TiPbO3 [C2/c, No. 15], Ge substituting for Pb (Ge(Pb)) (site 2 of 2), 1/8 substitution by PBEsol => a-axis lattice constant 11.27 Å, lattice parameter b 10.29 Å, c-axis length 6.000 Å, average of the 4 shortest interatomic distances from the doping site 2.093 Å, relative change in mean atomic volume -1.496 %
Ba3Pd2Zn4 [C2/m] by r²SCAN => a-axis lattice constant 12.17 Å, lattice parameter b 4.478 Å, c-axis length 9.114 Å, ρ 6.021 g/cm3, ⟨dNN⟩ 2.865 Å, cell angle beta (conventional cell) 100.2 °
BeCd3Te4 [P-43m], S substituting for Te, 1 in 16 by HSE06 => a-axis lattice constant 6.280 Å, mean nearest-neighbor distance dNN of the dopant site 2.127 Å, relative change in mean atomic volume -2.100 %
Zn2SnCs2Te4 [P-1, No. 2] by PBEsol => a-axis lattice constant 4.480 Å, lattice parameter b 8.677 Å, c-axis length 8.780 Å
MnZrP [Pnma, No. 62] by PBEsol => a-axis lattice constant 6.368 Å, lattice parameter b 3.601 Å, c-axis length 7.398 Å; vs experimental value: a = 6.45, b = 3.64 Å (single crystal, single-crystal X-ray analysis, on the paper's own axes)
Al6GaP7 [R3, No. 146] by r²SCAN => a-axis lattice constant 10.23 Å, c-axis length 9.474 Å
SnSb11 [P3m1, No. 156], Ga substituting for Sn (Ga(Sn)), 1/4 substitution by r²SCAN => a-axis lattice constant 4.305 Å, c-axis length 23.38 Å, average of the 6 shortest interatomic distances from the doping site 3.195 Å, relative change in mean atomic volume -0.094 %
V3SrO7 [Pmmn, No. 59], Mn substituting for vanadium (Mn(V)) (10-fold site), 1/12 substitution by HSE06 => a-axis lattice constant 5.280 Å, lattice parameter b 10.38 Å, c-axis length 5.601 Å, mean nearest-neighbor distance dNN of the dopant site 1.652 Å, relative change in mean atomic volume -0.249 %